Simulation summary

Q: What does HSE06 give for Li₂O (Fm3̄m)?
A: The calculated energy gap is 6.64 eV.
Measurements on it find a band gap of 8.0 eV (single crystal).

Task: estimate the r²SCAN result for o-SiP₂ (Pnma).
Answer: calculated energy gap 1.62 eV
As measured, it has an optical gap of 2.06 eV (5.5 K, A-exciton photoluminescence).

Q: What does DD-RSH-CAM with spin-orbit coupling give for Cd₂As₂Te (P222₁)?
A: The calculated energy gap is 1.44 eV.

Q: What does HSE06 give for CaAg₂ZrO₄ (P2/c)?
A: The calculated energy gap is 3.45 eV.

Task: estimate the revTPSS result for SrO (P3̄m1).
Answer: calculated energy gap 3.24 eV
In the lab, SrO (Fm-3m) shows a band gap of 5.8 eV.

Task: estimate the r2SCANh result for zinc-blende CdTe (F-43m).
Answer: calculated energy gap 1.65 eV
Measurements on CdTe (F-43m) find a band gap of 1.45 eV (cubic).

Q: What does r²SCAN give for Na (Im-3m) (no spin)?
A: The calculated energy gap is 0.00 eV.
When Na (bcc, Im-3m) is measured, the band gap is 0 eV (a metal, no gap).

Task: estimate the HSE06 result for GdSc₂₂AlTe₁₂S₂₄ (Pmm2).
Answer: calculated energy gap 1.55 eV

Q: What does r2SCAN+rVV10 give for K₂NiC₂ (P3̄m1)?
A: The calculated energy gap is 0.38 eV.

Task: estimate the HSE06 result for La4Y2O9 (P21/c).
Answer: calculated energy gap 5.90 eV

Q: What does HSE06 give for Ho₁₆Ga₃₁Sb (Cm) (remark: 4f levels left out)?
A: The calculated energy gap is 0.00 eV.

Task: estimate the r2SCAN+U result for AgVO₄ (P1̄).
Answer: calculated energy gap 0.69 eV

Task: estimate the r²SCAN result for ErAgSn (P6₃mc) (remark: 4f levels left out).
Answer: calculated energy gap 0.00 eV

Task: estimate the HSE06 result for Gd9BiO15 (P-1).
Answer: calculated energy gap 4.62 eV

Task: estimate the HSE06 result for MgBeF₄ (I4₁/amd).
Answer: calculated energy gap 10.35 eV

Q: What does HSE06 give for Si3AsN3 (P63mc)?
A: The calculated energy gap is 2.92 eV.

Q: What does HSE06 with spin-orbit coupling give for Ag₂HgSnTe₂S₂ (C2)?
A: The calculated energy gap is 0.55 eV.

Task: estimate the HSE06 result for Ca₉CdO₁₀ (Cmmm).
Answer: calculated energy gap 3.80 eV

Q: What does HSE06 give for BiHf₂₃O₄₈ (Cm)?
A: The calculated energy gap is 2.48 eV.

Q: What does HSE06 give for Ag₂SnTeSe₂ (Cmc2₁)?
A: The calculated energy gap is 0.75 eV.

Task: estimate the HSE06 result for Be₂GeSiAs₄ (I4̄).
Answer: calculated energy gap 1.24 eV

Task: estimate the HSE06 result for Bi₆UO₁₂ (R3̄).
Answer: calculated energy gap 3.31 eV

Q: What does r2SCAN+rVV10 give for Sr₂TeBr₂ (R3̄m)?
A: The calculated energy gap is 3.19 eV.

Task: estimate the HSE06 result for CsNbN₂ (I4̄2d).
Answer: calculated energy gap 2.66 eV

Task: estimate the HSE06 result for Ca7La16BeSn8O48 (P1).
Answer: calculated energy gap 5.52 eV

Task: estimate the DD-RSH-CAM with spin-orbit coupling result for Ga₂Al₄O₉ (P3c1).
Answer: calculated energy gap 8.27 eV

Q: What does HSE06 give for CsGaTeS (C2/m)?
A: The calculated energy gap is 2.64 eV.

Task: estimate the r²SCAN result for Sb₂O₃ (Fd3̄m).
Answer: calculated energy gap 3.67 eV
Experiment gives it an optical gap of 4.0 eV (roughly, for indirect transitions, at an unstated temperature, by optical measurements).

Task: estimate the HSE06 result for ordered TaGa₂.₅Al₀.₅ (P4̄m2).
Answer: calculated energy gap 0.00 eV

Task: estimate the DD-RSH-CAM with spin-orbit coupling result for Cs₂Rb₃Sr₂Ta₂O₈F₃ (C2).
Answer: calculated energy gap 7.77 eV

Task: estimate the HSE06 result for Cs₂Au₂SnS₄ (Fddd).
Answer: calculated energy gap 3.00 eV

Q: What does HSE06 give for Ba₃MnTa₂O₉ (P3̄m1)?
A: The calculated energy gap is 3.46 eV.